First-principles data

rhombohedral GaAlO₃ (space group R3c) was studied in DFT-LDA, where its calculated band gap equals 3.93 eV. In experiments on GaAlO3 (alloy, R-3c), the band gap is 6.45 eV (film, XPS energy-loss onset). A sheet of GaSF (space group Pnnm) (1 layer) was studied in r2SCAN meta-GGA, where its calculated band gap equals 4.39 eV.